DFT results

crystal; space group; system; measured; theory; remark; net magnetic moment [μB per atom]
L12 Ni3Pd; -; -; Ni0.75Pd0.25 (alloy, Fm-3m): saturation moment per atom = 0.59 μB; LDA+SOC; -; 0.55
EuGe2; I4/mmm; -; -; hybrid DFT (HSE06); -; 2.34
defect chalcopyrite manganese thiogallate; -; under biaxial strain of +3% in the (001) plane, other dimensions fixed; -; hybrid DFT (HSE06); -; 0.71
tetragonal Br2Cl4K2Mn; I4/mmm; biaxially strained by -1.2% in the (001) plane; -; r2SCAN+SOC; -; 0.33
trigonal Ga2MnNi3; P-3m1; -; -; hybrid DFT (HSE06); -; 1.01
TiPdIn; Cmcm; -; -; r2SCAN+D3(BJ)-ATM; -; 0.23
tetragonal Ag2Gd3Ni; P4/mmm; -; -; hybrid DFT (HSE06); -; 3.74
tetragonal AsMn3Te4; I-42m; -; -; hybrid DFT (HSE06); not the ground state; 1.75
monoclinic CsGd3Na2S6; C2/m; -; -; v2-sregTM; -; 1.75
full-Heusler Co2MnSb; -; -; -; DFT (PBEsol); -; 1.48
hexagonal S2Te2TiW; P-6m2; -; -; r2SCAN+rVV10; -; 0.03
CaRuO4; I41/a; -1% biaxial strain in the (001) plane; -; hybrid DFT (HSE06); -; 0.00
trigonal O6PbRuTe; P312; -; -; HISS; -; 0.22
monoclinic Fe2NaO4Tl; C2; -; -; PBEsol+SOC; -; 0.00
monoclinic CoI6Pb2; C2/m; -; -; DFT (PBEsol); -; 0.33
VS2; R3m; -3.6% uniaxial strain along [1-100]; -; SCAN+rVV10; -; 0.32
trigonal Mo2Se5Ta2Te3; P3m1; -; -; DFT (LDA); -; 0.00
cubic MnZn12; Im-3; -; -; AM05; -; 0.17
monoclinic BrSeV; P2_1/m; pressurized to 2 GPa; -; DFT (LDA); -; 0.64
ZrFe4Au; F-43m; -; -; SCAN+rVV10; -; 1.54
hexagonal Fe3GaSb2; P6/mmm; -; -; DFT (r2SCAN); -; 0.00
trigonal CaF6FeIn; P312; -; -; DFT (PBEsol); -; 0.56
tetragonal AgCMnSc2; P4/mmm; uniaxial strain ∥ [001]: +1.5%, transverse dimensions constant; -; DFT (PBEsol); -; 0.00
Co2In3; P-3m1; -; -; DFT (r2SCAN); -; 0.43